First-principles data

Experimentally, PbTe (Fm-3m) has a smallest direct gap of 0.32 eV (rocksalt, 300 K).
Task: estimate the GW (G₀W₀@PBE) result for rock-salt lead monotelluride.
Answer: calculated E_g^dir 0.938 eV

Task: estimate the HSE06@PBE result for cubic sodium tetraselenoantimonate (+0.5% isotropic strain within the (001) plane).
Answer: calculated E_g^dir 1.996 eV

Task: estimate the MS2 result for tetragonal AlB₂N₃ [I4̄m2] (-0.8% isotropic strain within the (001) plane).
Answer: calculated E_g^dir 4.086 eV

Q: What does HSE06 give for rhombohedral GaAlN₂ [R3̄m] (in the ScGaN₂ lattice)?
A: The calculated E_g^dir is 2.744 eV.

Experiment gives Si (Fd-3m) a smallest direct gap of 3.4 eV (300 K).
Task: estimate the HSE06@PBE result for elemental silicon.
Answer: calculated E_g^dir 3.299 eV

In experiments on BP (F-43m), the smallest direct gap is 4.25 eV (film, photo- and electroreflectance).
Q: What does GW (G₀W₀@PBE) give for wurtzite BP [P63mc] (+1.6% biaxial strain in the (11-20) plane)?
A: The calculated E_g^dir is 3.409 eV.

In the lab, unstrained NaF (Fm-3m) shows a band gap of 11.9 eV.
Task: estimate the GW (G₀W₀@PBE) result for rock-salt NaF [Fm-3m] (+1% biaxial strain in the (001) plane, other dimensions held).
Answer: calculated E_g^dir 10.44 eV

Experimentally, PbSe (Fm-3m) has a smallest direct gap of 0.29 eV (rocksalt, 300 K, direct).
Task: estimate the HSE06@PBE result for rock-salt lead monoselenide [Fm3̄m].
Answer: calculated E_g^dir 0.571 eV